Pb₂CdSn₂S₅ [R3̄m], -0.75% biaxial strain parallel to (0001) | DFT-PBEsol | mean atomic volume: 23.5 Å3/atom
SrMgTi₂SnO₈ [Cm] | rigid-ion Morse (force field) | mean atomic volume: 13.4 Å3/atom
MgCuZnCdSe₄ [I4̄], pressurized to 4 GPa | DFT (LDA) | mean atomic volume: 22.2 Å3/atom
WNi₃ [Pm3̄m] | EAM (force field) | mean atomic volume: 11.7 Å3/atom
GaB₂N₂P [I4̄m2] | DFT-PBEsol | mean atomic volume: 9.5 Å3/atom
InGa₂AlSb₄ [Pmm2] | DFT-r2SCAN | mean atomic volume: 30.5 Å3/atom
ZrTiSn2C4 [P3m1] | HSE12s | mean atomic volume: 15.2 Å3/atom
Hf₄ZrS₉Te [P3m1], [112̄0] axis strained uniaxially by +1.5% | optB88-vdW | mean atomic volume: 23.0 Å3/atom
Sc₆CuAuIn₄ [I4/mmm], -3% biaxial strain parallel to (001) | DFT-PBEsol | mean atomic volume: 20.0 Å3/atom
NaLi₇O₄ [Imm2] | DFT-HSE06 | mean atomic volume: 10.1 Å3/atom
tetragonal yttrium dicarbide [I4/mmm] | CHGNet 0.3.0 (machine-learned potential) | mean atomic volume: 14.1 Å3/atom; vs observed: volume 13.95 Å³/atom (diffraction)
RbKPdBr4 [Pmmm], at 6 GPa | DFT-r2SCAN | mean atomic volume: 27.9 Å3/atom
TaMo₅ [P2/m] | DFT-r2SCAN | mean atomic volume: 16.0 Å3/atom
Pd₄AgGaP [P4/mmm] | DFT-HSE06 | mean atomic volume: 15.2 Å3/atom
Ru2Al3 [I4/mmm], -1.5% biaxial strain in the (110) plane | OFR2 | mean atomic volume: 13.2 Å3/atom
hafnium(IV) sulfide [R3̄m] | r2SCAN+D3(BJ) | mean atomic volume: 22.7 Å3/atom
InAl3N3As [P3m1] | optB88-vdW | mean atomic volume: 14.9 Å3/atom
caesium hexafluoroosmate(V) [R3̄], [11̄00] axis strained uniaxially by -3% | PET-OMat-S (machine-learned potential) | mean atomic volume: 19.3 Å3/atom
Mn3Ir [Pm-3m] | LAK | mean atomic volume: 15.8 Å3/atom
Hf₃ScTa₄Ga₄ [I4mm] | DFT-PBEsol | mean atomic volume: 18.3 Å3/atom
Ir₆Cd₃Al₂Ga [Cmmm] | DFT-r2SCAN | mean atomic volume: 15.0 Å3/atom
hafnium(IV) selenide [P2₁/c] | DFT-PBEsol | mean atomic volume: 22.3 Å3/atom
InGa₃Sb₄ [P4̄3m] | SCAN | mean atomic volume: 29.9 Å3/atom
InGa₄As₃Sb₂ [R3m] | SevenNet-l3i5 (machine-learned potential) | mean atomic volume: 27.1 Å3/atom